{"formula": "Fe3Pd4Si", "sg": "I4/mmm", "xc": "GGA-PBEsol", "remark": "not the ground state", "average volume per atom [A^3/atom]": 13}
{"formula": "CuVO3", "sg": "Im-3", "case": "-2% biaxial strain in the (001) plane", "xc": "r²SCAN", "average volume per atom [A^3/atom]": 9}
{"formula": "Ag2HgSnSe4", "sg": "Pmn21", "case": "+2% uniaxial strain along [010]", "xc": "SOGGA", "average volume per atom [A^3/atom]": 27, "observed": "unstrained Ag2HgSnSe4 (Pmn21): volume = 27.13 Å³/atom (diffraction)"}
{"formula": "Pb4GeTe5", "sg": "R-3m", "xc": "r²SCAN", "average volume per atom [A^3/atom]": 33}